First-principles data

Within HSE06, SrSnF6 [#225] is found to have a theoretical band gap Eg of 8.0 eV. BeZn3O4 [#121] (pressurized to 5 GPa) was studied in r2SCAN, where its theoretical band gap Eg equals 2.2 eV. Within HSE06, Au3Sb [#139] is found to have a theoretical band gap Eg of 0.0 eV. In experiments on unstrained VB (Cmcm), the band gap is 0 eV (metallic, no gap). CrB-type vanadium monoboride (-1.2% biaxial strain parallel to (100)) was studied in HSE06, where its theoretical band gap Eg equals 0.0 eV. Within HSE06, InBiTa2O8 [#2] is found to have a theoretical band gap Eg of 4.4 eV. Within DD-r²SCANH, Zn4As2IBr [#82] (+1.6% biaxial strain parallel to (100)) is found to have a theoretical band gap Eg of 2.5 eV. HfCo5 [#65] was studied in revTPSS, where its theoretical band gap Eg equals 0.0 eV. Sn2PtWS3Se5 [#6] was studied in LDA, where its theoretical band gap Eg equals 0.0 eV. Zr2TiSiO8 [Imm2] (on the lattice of Zr2TiGeO8) was studied in PBEsol, where its theoretical band gap Eg equals 2.2 eV. Within AM05, Mo2IrAl9 [#149] is found to have a theoretical band gap Eg of 0.0 eV. MgHf2C [#160] was studied in r2SCAN, where its theoretical band gap Eg equals 0.0 eV. In3Se [#166] was studied in HSE06, where its theoretical band gap Eg equals 0.0 eV. Experimentally, unstrained ScSi (Cmcm) has a band gap of 0 eV (metallic, no gap). CrB-type scandium monosilicide (uniaxial [010] strain of -3%, laterally clamped) was studied in WC, where its theoretical band gap Eg equals 0.0 eV. Within PBEsol, Sn2PbSi5 [P-42m] (-1.5% uniaxial strain along [001]) is found to have a theoretical band gap Eg of 0.0 eV. Within N12-SX, SrCaAuAs [#216] (constrained to the SrCaAuSb lattice) is found to have a theoretical band gap Eg of 0.5 eV. Within HSE06, CaLa2SnO6 [R3] (on the lattice of PbLa2SnO6) is found to have a theoretical band gap Eg of 4.8 eV. Measurements on unstrained CdSe (sphalerite, F-43m) find a band gap of 1.7 eV (300 K, direct). zinc-blende cadmium(II) selenide [#216] (uniaxial [110] strain of +3%, laterally clamped) was studied in PBE0, where its theoretical band gap Eg equals 2.0 eV. Within r2SCAN, NaLa2TaS4O2 [#1] is found to have a theoretical band gap Eg of 1.9 eV. Rb4BeAs2 [#166] was studied in r²SCAN+D3(BJ), where its theoretical band gap Eg equals 1.1 eV. Cs2PbZnF6 [#225] (constrained to the Rb2PbZnF6 lattice) was studied in LAK, where its theoretical band gap Eg equals 4.9 eV. CuS (cupric sulfide) [#225] was studied in HISS, where its theoretical band gap Eg equals 0.0 eV. Measurements on Ga0.8Al0.2N (alloy, P63mc) find a band gap of 3.81 eV (film, photoluminescence peak). ordered Ga0.8Al0.2N [#119] was studied in DD-r²SCANH, where its theoretical band gap Eg equals 4.0 eV. YCuSnSe2S [Cc] was studied in HSE06, where its theoretical band gap Eg equals 1.7 eV. Na3Ag3Sb2 [#166] (uniaxial [0001] strain of +2%, laterally clamped) was studied in r2SCAN, where its theoretical band gap Eg equals 0.6 eV.